DFT results

* rutile SnO2 in P42/mnm, +1.6% biaxial strain in the (001) plane: rigid-ion Morse (force field) mean atomic volume 12 A^3/atom [measured: unstrained SnO2 (P42/mnm): volume = 11.92 Å³/atom (diffraction)]
* brookite TiO2 in Pbca: Buckingham (force field) mean atomic volume 11 A^3/atom [measured: volume = 10.72 Å³/atom (diffraction)]
* Hf4N3 in I4/mmm: DFT (r2SCAN) mean atomic volume 13 A^3/atom
* cubic Co3Mn4NaO12 in Im-3, cubic: PBE+U mean atomic volume 10 A^3/atom
* orthorhombic S2W in Pnma, orthorhombic: MACE-MPA-0 (machine-learned potential) mean atomic volume 19 A^3/atom [measured: S2W (R3m): volume = 17.74 Å³/atom (diffraction)]
* Ruddlesden–Popper Sr3Ti2O7 in I4/mmm: AM05 mean atomic volume 13 A^3/atom [measured: volume = 12.92 Å³/atom (diffraction)]
* orthorhombic Nb2O5 in Pmmn, orthorhombic, -1.2% biaxial strain in the (001) plane: SevenNet-l3i5 (machine-learned potential) mean atomic volume 14 A^3/atom [measured: unstrained Nb2O5 (C2/c): volume = 11.91 Å³/atom (diffraction)]
* In4Te2SeS in P3m1, P3m1 order with 12% unlike pairs: PBE+D3(BJ) mean atomic volume 31 A^3/atom
* tetragonal I2Te in P42/mnm, tetragonal, at 2 GPa: PBE+D3+SOC mean atomic volume 40 A^3/atom
* Se in Pmma: DFT (PBEsol) mean atomic volume 22 A^3/atom [measured: Se (P21/c): volume = 30.28 Å³/atom (diffraction)]
* Mg2ZnO3 in P-3m1, +1% biaxial strain in the (11-20) plane: DFT (PBEsol) mean atomic volume 10 A^3/atom
* monoclinic NbO5Ta in P2/m, monoclinic, +1.2% biaxial strain in the (001) plane: PET-MAD-S 1.6 (machine-learned potential) mean atomic volume 18 A^3/atom